formula  symmetry  system  experiment  method  remark  volume per atom [Å^3/atom]
Cd3HgSTe3  #156  -1% uniaxial strain along [11-20]  -  PET-MAD-S 1.6 (machine-learned potential)  -  32.6
Al3Bi2GaP2  #160  -  -  DFT-r2SCAN  -  25.9
Al4As3Ga2N3  #156  -  -  r²SCAN+rVV10+SOC  -  16.1
Na2S2Se2SiZn  #42  -1.2% biaxial strain in the (010) plane  -  WC  -  23.6
AlBLi2S4  #82  -  -  optB86b-vdW  -  17.3
GeSn2C3  P3m1  -  -  DFT-PBEsol  -  14.6
AuZr  #129  -  -  MS2  -  19.5
Be2Cd2S3Se  #38  at 5 GPa  -  MACE-MPA-0 (machine-learned potential)  -  19.1
Fe3CoNi2  P4/mmm  -  -  HISS  doubtful: the cell isn't fully relaxed  12.6
CaF2-type Al2Pt  -  -  volume = 17.20 Å³/atom (diffraction)  MEAM (force field)  -  17.6
SrGaN  P4/nmm  -  -  DFT-r2SCAN  -  18.7
AlPS2SeTe  #1  -  -  DFT (LDA)  -  24.2